First-principles data

When a (100) slab of RhNi$_{3}$ (I4/mmm, no. 139) (5.3-Å-thick slab) is calculated with HSEsol (remark: doubtful: the cells may be in different spin or electronic states, so their differences needn't come from the stated change), the net magnetic moment is 0.97 μB/atom.

When a (100)-oriented film of CoPt$_{2}$Ni$_{4}$ (thickness: approx. 8 Å, indexing: ordered cell, substitution: Fe for outermost Pt) is calculated with GGA-PBEsol, the net magnetic moment is 1.10 μB/atom.

We ran GGA-PBEsol on a (11$\bar{2}$0) slab of MnFe$_{2}$Ni (P$\bar{6}$m2, no. 187) (4.9-Å-thick slab) (remark: doubtful: the cells may differ in a second way, such as a distortion that only some of them made, so their differences needn't come from the stated change) and found that its net magnetic moment is 2.07 μB/atom.

When a (001) slab of Ti$_{5}$MoMn$_{6}$ (Immm, no. 71) (12.5-Å-thick slab) is calculated with r²SCAN (remark: doubtful), the net magnetic moment is 0.54 μB/atom.

We ran r²SCAN on a (101) slab of Mn$_{2}$Co$_{4}$Ga$_{2}$C (I4/mmm, no. 139) (12.6-Å-thick slab) and found that its net magnetic moment is 1.26 μB/atom.

When Fe$_{3}$Co$_{2}$Pd (P4/mmm, no. 123) is calculated with r²SCAN, the net magnetic moment is 2.18 μB/atom.

When ThCrS$_{3}$ (Pnma, no. 62) is calculated with r²SCAN (remark: not the ground state), the net magnetic moment is 0.80 μB/atom.

When an atomically thin sheet of CoSeBr (Pmmn, no. 59) (1L) is calculated with HSE, the net magnetic moment is 0.00 μB/atom.

We ran GGA-PBEsol on FeRhCoGa (F$\bar{4}$3m, no. 216) and found that its net magnetic moment is 1.20 μB/atom.

We ran PBEsol+SOC on a (110) slab of CoNiCu$_{3}$Al$_{5}$ (P4mm, no. 99) (6.2-Å-thick slab) and found that its net magnetic moment is 0.04 μB/atom.

When Rh$_{3}$CoRu$_{4}$ (P2/m, no. 10) is calculated with r²SCAN, the net magnetic moment is 0.29 μB/atom.

We ran HSE on a (110) slab of Mn$_{2}$As (F$\bar{4}$3m, no. 216) (3.9-Å-thick slab) and found that its net magnetic moment is 2.89 μB/atom.

We ran GGA-PBEsol on a (110) slab of Cs$_{2}$TlMnCl$_{6}$ (Fm$\bar{3}$m, no. 225) (11.2-Å-thick slab) and found that its net magnetic moment is 0.40 μB/atom.

When the (001) surface of Ba2CoN2 (I4/mmm) (12.7 Å film) is calculated with HSE, the net magnetic moment is 0.20 μB/atom.

When MgMnIn$_{4}$S$_{8}$ (R3m, no. 160) is calculated with r²SCAN, the net magnetic moment is 0.36 μB/atom.

We ran r²SCAN on the (100) surface of Np2Ni2In (P4/mbm) (7.0 Å film) (remark: not the ground state) and found that its net magnetic moment is 1.57 μB/atom.

When Cs$_{2}$NaTiCl$_{6}$ (Fm$\bar{3}$m, no. 225) is calculated with r²SCAN, the net magnetic moment is 0.10 μB/atom.

We ran HSE on a (001) slab of HfTi$_{2}$VO$_{8}$ (Immm, no. 71) (9.9-Å-thick slab) and found that its net magnetic moment is 0.08 μB/atom.

We ran GGA-PBEsol on Y$_{3}$MnAl$_{3}$Si$_{2}$ (P$\bar{6}$2m, no. 189) (remark: not the ground state) and found that its net magnetic moment is 0.20 μB/atom.

We ran HSE on a (100) slab of CoNi$_{3}$ (Imm2, no. 44) (7.3-Å-thick slab) (remark: doubtful: the run may have ended in a false, metastable or unconverged electronic or spin state) and found that its net magnetic moment is 1.20 μB/atom.

We ran PBEsol+SOC on LaCoSb$_{2}$ (P4/nmm, no. 129) and found that its net magnetic moment is 0.23 μB/atom.

We ran GGA-PBEsol on a (100) slab of PuCu$_{2}$Si$_{2}$ (I4/mmm, no. 139) (3.9-Å-thick slab) (remark: not the ground state) and found that its net magnetic moment is 1.04 μB/atom.

When a (10-10) film of Mn2AlO6 (about 8 Å thick (on the ordered crystal's own axes), with Cr for the outermost Mn) is calculated with GGA-PBEsol, the net magnetic moment is 0.22 μB/atom.

We ran BEEF-vdW on a (11$\bar{2}$0) slab of Ru$_{2}$Co$_{3}$Ni$_{2}$ (R3m, no. 160) (6.4-Å-thick slab) and found that its net magnetic moment is 0.99 μB/atom.

When HfMn$_{5}$O$_{6}$ (P$\bar{6}$, no. 174) is calculated with r²SCAN (remark: not the ground state), the net magnetic moment is 1.92 μB/atom.

When a (100)-oriented film of CaIrP (thickness: approx. 8 Å, indexing: ordered cell, substitution: Sr for outermost Ca) is calculated with HISS, the net magnetic moment is 0.01 μB/atom.

When the (110) surface of ScHfCo2 (P4/mmm) (8.8 Å film) is calculated with LDA, the net magnetic moment is 0.00 μB/atom.

When a (111) slab of Co$_{8}$N (Fm$\bar{3}$m, no. 225) (16.4-Å-thick slab) is calculated with HISS (remark: doubtful: the run may have ended in a false, metastable or unconverged electronic or spin state), the net magnetic moment is 1.61 μB/atom.

We ran GGA-PBEsol on Na2ReI6 (P-31m) (remark: not the ground state) and found that its net magnetic moment is 0.33 μB/atom.

When the (010) surface of Ca2CrSbO6 (P21/c) (11.0 Å film) is calculated with GGA-PBEsol, the net magnetic moment is 0.20 μB/atom.

We ran GGA-PBEsol on a (10$\bar{1}$0) slab of Ti$_{2}$CoGa$_{3}$ (P6$_{3}$/mmc, no. 194) (13.0-Å-thick slab) and found that its net magnetic moment is 0.22 μB/atom.

In the lab, MnFeNiGa (F-43m) shows a saturation moment per atom of 0.8625 μB (5 K, SQUID magnetometry). When MnFeNiGa (F$\bar{4}$3m, no. 216) is calculated with HISS, the net magnetic moment is 1.82 μB/atom.